Compound  Space group  Case  Method  Remark  Result  expt.
zincblende AlAs  -  -  DFT (r2SCAN)  -  orientationally averaged effective hole mass (harmonic average) 0.267 m_e  -
3R-CuLaO2  -  -  DFT (r2SCAN)  doubtful  orientationally averaged effective hole mass (harmonic average) 2.037 m_e  -
B4 ZnO  -  +2% biaxial strain in the (0001) plane  DFT-PBEsol  -  orientationally averaged effective hole mass (harmonic average) 0.400 m_e; Voigt–Reuss–Hill shear modulus 40.78 GPa; Young's modulus (Voigt–Reuss–Hill average) 111.1 GPa; elastic modulus C11 197.7 GPa; elastic modulus C12 115.8 GPa  unstrained ZnO (P63mc): hole mass = 0.59 m_e (overall value), shear modulus = 47 GPa, Young's modulus = 123.5 GPa (bulk reference value, conventional grain size), C11 = 209 GPa (single crystal); unstrained ZnO (zincite, P63mc): C12 = 121.1 GPa (single crystal, 298 K)
ordered Ga0.5Al0.5P  P-4m2  +1% biaxial strain in the (001) plane  LDA+SOC  -  orientationally averaged effective hole mass (harmonic average) 0.291 m_e  -
InNaO2  R-3m  -0.75% uniaxial strain along [0001]  DFT-PBEsol  doubtful  orientationally averaged effective hole mass (harmonic average) 1.416 m_e  -
AlGa2N3  P3m1  -  DFT (r2SCAN)  -  orientationally averaged effective hole mass (harmonic average) 0.486 m_e  -
zincblende InP  F-43m  at 6 GPa  DFT (LDA)  -  orientationally averaged effective hole mass (harmonic average) 0.158 m_e; Voigt–Reuss–Hill shear modulus 32.60 GPa; Young's modulus (Voigt–Reuss–Hill average) 87.95 GPa; elastic modulus C11 124.0 GPa; elastic modulus C12 83.76 GPa  InP (F-43m) at ambient pressure: hole mass = 0.64 m_e (weighted average), shear modulus = 33 GPa, Young's modulus = 86 GPa, C11 = 101.1 GPa; InP (cubic ZnS structure, F-43m) at ambient pressure: C12 = 57.6 GPa
cubic BAs  F-43m  at 2.5 GPa  GLLB-SC  -  orientationally averaged effective hole mass (harmonic average) 0.232 m_e  -
InY2N3  P-3m1  -  SCAN  doubtful  orientationally averaged effective hole mass (harmonic average) 0.591 m_e  -
zinc-blende SiGe  F-43m  at 1 GPa  DFT-PBEsol  -  orientationally averaged effective hole mass (harmonic average) 0.149 m_e  -
Tl2SiF6  Fm-3m  -  DFT (r2SCAN)  -  orientationally averaged effective hole mass (harmonic average) 1.187 m_e  -
ordered Cd0.5Zn0.5S0.5Se0.5  P3m1  -  DFT-PBEsol  -  orientationally averaged effective hole mass (harmonic average) 0.266 m_e  -
BeNa2O2  I4/mmm  -  DFT-PBE  doubtful  orientationally averaged effective hole mass (harmonic average) 2.191 m_e  -
HgBeS2  R3m  +2.4% uniaxial strain along [0001]  DFT-PBE  -  orientationally averaged effective hole mass (harmonic average) 0.336 m_e  -
SrCa2NSb  P4/mmm  -  LAK  -  orientationally averaged effective hole mass (harmonic average) 0.212 m_e  -
NaLi2Y3S6  C2/m  -  DFT-PBEsol  -  orientationally averaged effective hole mass (harmonic average) 0.876 m_e; Voigt–Reuss–Hill shear modulus 32.08 GPa; Young's modulus (Voigt–Reuss–Hill average) 79.40 GPa; maximum zone-centre phonon frequency ω_max of the modelled cell 290.7 cm⁻¹; E_mix (ref. NaYS2 and LiYS2, both R-3m) 10.25 meV per atom; isotropic Poisson ratio (VRH) 0.238  -
ordered CdTe0.5S0.5  Cm  -  DFT-PBE  -  orientationally averaged effective hole mass (harmonic average) 0.188 m_e; E_mix (ref. CdS and CdTe, both P63mc) 39.56 meV per atom  -
ZrSiC2  R3m  +2.25% uniaxial strain along [0001], other dimensions held  DFT-PBE  -  orientationally averaged effective hole mass (harmonic average) 0.760 m_e  -
AlYN2  P3m1  -  DFT (LDA)  -  orientationally averaged effective hole mass (harmonic average) 1.744 m_e  -
ZnSr2N2  I4/mmm  on the lattice of Ca2ZnN2  DFT-PBE  -  orientationally averaged effective hole mass (harmonic average) 0.613 m_e  -
C  Fd-3m  -1% biaxial strain in the (001) plane  DFT-PBEsol  -  orientationally averaged effective hole mass (harmonic average) 0.336 m_e; strain energy per atom 4.342 meV per atom; direction-averaged in-plane stress σip (positive for tension) -12.17 GPa  unstrained C (diamond, Fd-3m): hole mass = 0.75 m_e (300 K, density-of-states)
rock-salt CaS  Fm-3m  +1.2% uniaxial strain along [001]  GLLB-SC  -  orientationally averaged effective hole mass (harmonic average) 0.601 m_e  -
GaAl2P2As  I-4m2  -  DFT (LDA)  -  orientationally averaged effective hole mass (harmonic average) 0.250 m_e  -
cadmium thiogallate (Ga2CdS4)  -  -  DFT (LDA)  -  orientationally averaged effective hole mass (harmonic average) 0.412 m_e  hole mass = 0.59 m_e (single crystal, 10 K, analysis of measured exciton spectra)